Rh2TiSc3 (P4mm); r2SCAN meta-GGA; volume per atom 18.5 Å3/atom
CaIn2O4 (Cmcm); r2SCAN+D3(BJ)-ATM; volume per atom 12.6 Å3/atom
SrZn2F6 (C2/m); r2SCAN meta-GGA; volume per atom 14.6 Å3/atom
half-Heusler SnPtZr, -1.5% [001] uniaxial strain; WC; volume per atom 21.1 Å3/atom
MoYN3 (Pmc2_1); r2SCAN meta-GGA; volume per atom 13.0 Å3/atom
NbZrLaO6 (P312); r2SCAN meta-GGA; volume per atom 14.4 Å3/atom
manganese (R-3m); DFT (PBEsol); volume per atom 10.3 Å3/atom; vs lab value: Mn (I-43m): volume 12.20 Å³/atom (diffraction)
ZnPt5Se (P4/mmm); AM05; volume per atom 15.6 Å3/atom
MgCs2H4 (I4/mmm), -1.6% [100] uniaxial strain; HSE06 hybrid DFT; volume per atom 19.6 Å3/atom; vs lab value: unstrained MgCs2H4 (Pnma): volume 23.59 Å³/atom (diffraction)
HfCuSn (P63mc), +1% uniaxial strain along [1-100]; DFT (PBEsol); volume per atom 18.0 Å3/atom
ordered CdSe0.75Te0.25 (Pm); PET-OMat-S+D3(BJ) (machine-learned potential); volume per atom 30.1 Å3/atom
ordered In0.8Ga0.2Sb (Imm2); DFT (PBEsol); volume per atom 33.3 Å3/atom